Simulation summary

At the r²SCAN+rVV10 level, a (010)-oriented surface of Nb3Hg2Ag2Sr2O10 [Cmmm, No. 65] shows a surface energy of 0.39 J/m2.
According to r2SCAN, Ti4SiC3 [R-3m, No. 166] has an electron-phonon-coupling-weighted log-average phonon energy of 30.1 meV and a r2SCAN-calculated λ × mean-squared phonon energy of 375 meV².
At the r²SCAN, harmonic level, Fe2Ca3O7 [P21, No. 4] shows a min. optical phonon freq. at Γ (DFT-r2SCAN, neg. if imag.) of 97 cm-1, a r2SCAN frequency of the highest-lying Γ phonon before the LO-TO correction of 609 cm-1, a lowest wavenumber of the cell-doubling phonons calculated with r2SCAN (negative if imaginary) of 57 cm-1, a phonon ω_min (r2SCAN, negative if imaginary, else 0) of 0 cm-1, a maximum phonon frequency (r2SCAN) of 617 cm-1 and an avg. phonon freq. (DFT, r2SCAN) of 314 cm-1.
At the r²SCAN+rVV10 level, SrO2 [P3121, No. 152] shows a ΔHf of -2.14 eV atom⁻¹. Measurements on SrO2 (I4/mmm) find a formation enthalpy of -633.6 kJ/mol, or -2.189 eV/atom (298 K, Kubaschewski thermochemical tables).
At the Boltzmann equation in r²SCAN+rVV10 level, InVRu2 [Fm-3m, No. 225] (temperature: 300) shows a mean relative phonon linewidth at 300 K (BTE, r2SCAN) of 0.73 % and a relative coherence contribution to the lattice thermal conductivity at 300 K (BTE, r2SCAN) of 1.95 %.
According to r2SCAN, the (0001) surface of CaZn2 [P63/mmc] has a surface energy of 0.94 J/m2.
At the HSE06 level, CaO2 [Pnnm, No. 58] shows a computed band gap Eg of 5.48 eV.
At the r²SCAN+rVV10 level, CsRbSn2O3 [R-3m] shows a compression modulus of 29 GPa.